Calculated properties

Crystal, Symmetry, Case, experimental value, Method, Result
Al6NP5, P31m, -, -, DFT (PBE), average volume per atom 18.7 Å³/atom
ordered AlTe0.5Se0.125S0.375, -, "neutral missing Al atom (VAl) (site 3 of 4) in a sheet, 32-atom cell, from the pure elements", -, SevenNet-0+D3(BJ) (machine-learned potential), energy of formation 0.25 eV
LaMnSi2, Cmcm, -, "a = 4.191, b = 17.68, c = 4.073 Å (powder X-ray diffraction, on the paper's own axes)", DFT (PBE), cell parameter a 4.159 Å; lattice parameter b 17.72 Å; c-axis lattice parameter 4.028 Å; mass density 5.595 g/cm³; mean nearest-neighbour (NN) spacing 2.565 Å; minimum nearest-neighbour distance 2.371 Å
beta-MgCl2, P-3m1, -, -, rev-vdW-DF2, electron effective mass 0.37 m_e